{"compound": "ZnAl3SiN5", "space_group": "Cm", "method": "r²SCAN", "εs": 8.6}
{"compound": "tetragonal Sr4As2O", "space_group": "#139", "method": "HSE06 with spin-orbit coupling where it matters, over all directions", "average electron effective mass [m_0]": 0.30}
{"compound": "CuAuSe3S", "space_group": "P21/m", "method": "r²SCAN", "magnetic moment [μB per atom]": 0.00}
{"compound": "rhombohedral Au3Ag3Ge10P12", "space_group": "#160", "method": "r2SCAN+rVV10", "V/N [Å3/atom]": 19.4}
{"compound": "MgIn2O4", "space_group": "P4122", "method": "r²SCAN", "magnetic moment [μB per atom]": 0.00}
{"compound": "tetragonal AlZn2AgTe4", "space_group": "#121", "method": "HSE06", "calculated bandgap [eV]": 2.08}
{"compound": "rhombohedral AlBe3CuO5", "space_group": "#160", "method": "r2SCAN+U", "magnetic moment [μB per atom]": 0.00}
{"compound": "zircon-type ZrSiO4", "system": "temperature: 300", "experimental value": "thermal conductivity = 0.0401 W/(cm K) (zircon, single crystal, in the basal plane, 318.7 K, natural crystal with some impurity)", "method": "r²SCAN", "max. principal κL (300 K, BTE, r2SCAN) [W/mK]": 23.76, "isotropic average of the lattice thermal conductivity tensor at 300 K without isotopic disorder (phonon Boltzmann equation, r2SCAN meta-GGA) [W/mK]": 21.50, "Γ_4ph/Γ_total of heat-carrying phonons at 300 K (r2SCAN, BTE) [%]": 3.4, "phonon mean free path at which the normalized cumulative κL reaches 0.5 (BTE with r2SCAN, T = 300 K) [nm]": 52.8, "lattice thermal conductivity κa at 300 K from r2SCAN BTE calculations [W/mK]": 19.75, "lattice thermal conductivity along the b axis at 300 K (BTE, r2SCAN) [W/mK]": 19.75}
{"compound": "Ca2Te7O16", "space_group": "C2", "system": "(001) surface", "method": "r²SCAN", "E_vac − E_VBM [eV]": 6.08}
{"compound": "monoclinic dithionitronium hexafluoroarsenate ((NS2)(AsF6))", "space_group": "#12", "method": "the Bethe-Salpeter equation for an X-ray absorption spectrum (on r2SCAN's bands)", "N K-edge XANES first-peak cross section (BSE) [Mb]": 9.15}
{"compound": "AgNbO3", "space_group": "R3c", "method": "r²SCAN", "remark": "without LO-TO splitting", "highest phonon wavenumber at q = 0 (without LO–TO splitting) [cm^-1]": 889}
{"compound": "NaMoO2", "space_group": "P63mc", "method": "r2SCAN+U", "shear modulus μ [GPa]": 45, "elastic modulus [GPa]": 117}
{"compound": "(110) cubic TaZnBa2O6 surface", "space_group": "#225", "method": "r2SCAN+rVV10", "surface energy σ [J m⁻²]": 1.13}
{"compound": "monoclinic potassium dithioferrate (KFeS2)", "space_group": "#12", "system": "(001) slab", "method": "r²SCAN", "surface energy σ [J m⁻²]": 0.16}
{"compound": "La2VO5", "space_group": "Pnma", "system": "temperature: 300", "method": "r2SCAN+U", "four-phonon contribution to the total scattering rate of heat-carrying phonons at 300 K (BTE, r2SCAN+U) [%]": 13.1, "Λ50 (r2SCAN+U phonon BTE, 300 K) [nm]": 34.8}
{"compound": "tetragonal AlAuCd2S4", "space_group": "#121", "method": "r²SCAN", "energy of the next band above the CBM at the same k-point, relative to the CBM [eV]": 2.04, "minimum energy spacing between the highest and second-highest valence bands near the band edge [eV]": 0.26, "mh* along the lightest direction [m_0]": 1.85, "largest principal effective mass of holes [m_0]": 4.18, "energy separation between the VBM and the opposite-spin valence band edge [eV]": 0.00, "separation ΔE between the top valence band and the next lower band at the hole band edge [eV]": 0.97}
{"compound": "trigonal SnIr3Fe2", "space_group": "#164", "method": "r²SCAN", "V/N [Å3/atom]": 14.7}
{"compound": "MnVF4", "space_group": "P2/m", "method": "r2SCAN+U", "shear modulus μ [GPa]": 22, "elastic modulus [GPa]": 58}
{"compound": "rhombohedral gallium selenide (GaSe)", "space_group": "#166", "experimental value": "GaSe (P63/mmc): volume = 24.24 Å³/atom (diffraction)", "method": "HSE06", "V/N [Å3/atom]": 34.9}
{"compound": "NiTiGe half-Heusler", "method": "HSE06 with spin-orbit coupling where it matters, over all directions", "average electron effective mass [m_0]": 0.68}
{"compound": "tetragonal ZrMn2Rb6O2F10", "space_group": "#139", "method": "PBEsol+U, of the electrons alone, at long wavelengths", "RI": 1.609, "birefringence magnitude": 0.103}
{"compound": "Sn4GeSbI", "space_group": "I-4m2", "method": "r2SCANh", "V/N [Å3/atom]": 34.0}
{"compound": "cubic InPtTiLi", "space_group": "#216", "method": "HSE06", "calculated bandgap [eV]": 0.00}
{"compound": "rhombohedral Au3Cs", "space_group": "#166", "method": "r2SCAN+rVV10", "magnetic moment [μB per atom]": 0.00}